First-principles data

When Cs<sub>2</sub>PbCl<sub>2</sub>At<sub>2</sub> in I4/mmm (at 1.5 GPa) is calculated with DFT-LDA, the volume is 38 Å³ per atom.

When GeBrI in C2/m is calculated with r2SCAN+rVV10 (remark: without LO-TO splitting), the top optical phonon is 187 cm⁻¹.

We ran DFT-LDA on HfTe<sub>4</sub> in P4/mcc and found that its energy of formation is -0.5 eV per atom.

We ran BEEF-vdW on Mg<sub>6</sub>SeTe<sub>5</sub> in R3 (+3% biaxial strain in the (10-10) plane, other dimensions held) and found that its energy relative to the unstrained cell is 14.03 meV/atom and its mean in-plane stress, positive in tension is 2.130 GPa.

We ran PET-OMAD-S (machine-learned potential) on Y<sub>2</sub>AuGe in Amm2 and found that its energy of formation is -0.9 eV per atom.

When PdAu<sub>2</sub>Sn<sub>4</sub> in R-3m (+3% uniaxial strain along [0001], other dimensions held) is calculated with DFT-LDA, the density of states within about 0.2 eV of the Fermi level is 0.425 states/eV per atom.

When Ti<sub>4</sub>Pt<sub>3</sub>Cu in Pmmm is calculated with optB88-vdW (remark: doubtful: it includes the strain energy of another functional's geometry), the energy of formation is -0.7 eV per atom.

When Rb<sub>2</sub>TiCl<sub>4</sub>Br<sub>2</sub> in I4/mmm is calculated with DFT (PBEsol), the volume is 29 Å³ per atom.

We ran WC on MnAu<sub>2</sub>Ga in Fm-3m and found that its net moment is 1.0 μB per atom.

When Ta<sub>2</sub>TiNb<sub>3</sub> in R-3m is calculated with mBEEF, the density of states within about 0.2 eV of the Fermi level is 1.023 states/eV per atom.

We ran DFT (PBEsol) on Sc3AlN4 in Pm-3m (at 6 GPa) and found that its volume is 10 Å³ per atom.

We ran HISS+SOC on rock-salt SnTe in Fm-3m (+1% uniaxial strain along [110]) and found that its volume is 32 Å³ per atom. Experimentally, unstrained SnTe (Fm-3m) has a volume of 31.55 Å³/atom (diffraction).

When silica in Ibam (-2.4% biaxial strain in the (010) plane) is calculated with PET-OMat-S (machine-learned potential), the volume is 13 Å³ per atom. Experimentally, unstrained SiO2 (P3221) has a volume of 12.56 Å³/atom (298 K, diffraction).

We ran GFN1-xTB (tight binding) on Al3P2As in P63mc and found that its bulk modulus is 69 GPa.

When ZnCd3SSeTe2 in Cm is calculated with MACE-MPA-0 (machine-learned potential), the shear modulus (Hill average) is 15.57 GPa, the Young's modulus (Hill average) is 41.61 GPa, the highest zone-centre vibration of the computed cell is 246.0 cm⁻¹, the energy of mixing from Cd4SSeTe2 and Zn4SSeTe2 in the I-42m structure is 2.198 meV/atom, the Poisson's ratio (Hill average) is 0.336 and the longitudinal speed of sound in a polycrystal is 3.465 km/s.

When BF2 in P21/c (at 1 GPa) is calculated with PET-OMAD-S+D3(BJ) (machine-learned potential) (remark: doubtful: it relaxed to a cell whose proportions differ from the given one's by over 8%), the volume is 12 Å³ per atom. When BF2 (P21/c) at ambient pressure is measured, the volume is 14.07 Å³/atom (diffraction).

We ran HSE12 on Pb3HgSe2Te2 in P3m1 and found that its calculated band gap is 1.4 eV.

When Au<sub>4</sub>Ge<sub>4</sub>BiSb<sub>3</sub> in P3m1 is calculated with DFT (PBEsol), the density of states within about 0.4 eV of the Fermi level is 0.449 states/eV per atom, the highest zone-centre vibration of the computed cell is 157.8 cm⁻¹ and the energy of mixing from AuGeBi and AuGeSb in the P3m1 structure is 3.456 meV/atom.

We ran HSE06 hybrid DFT on Mg<sub>3</sub>Ta<sub>2</sub>NbN<sub>6</sub> in C2/m and found that its calculated band gap is 0.0 eV.

We ran DFT (PBEsol) on YLuPSbO8 in I-4m2 and found that its static permittivity is 14.

We ran r2SCAN meta-GGA on Mg<sub>2</sub>HgZnTe<sub>4</sub> in Pmm2 (+0.8% biaxial strain in the (100) plane) and found that its longest distance from Mg to its first shell of neighbours is 2.810 Å and its strain normal to the (100) plane is -0.659 %.

We ran DFT (PBEsol) on CaBiO<sub>2</sub>I in I4mm and found that its energy of formation is -2.0 eV per atom.

We ran HISS on ScZnGaAl in Pmmm and found that its transverse speed of sound in a polycrystal is 3.809 km/s and its elastic Debye temperature is 488.6 K.

We ran r2SCAN+D3(BJ) on hexagonal germanium dioxide (+3% biaxial strain in the (0001) plane, other dimensions held) and found that its energy relative to the unstrained cell is 6.290 meV/atom and its mean in-plane stress, positive in tension is 2.385 GPa.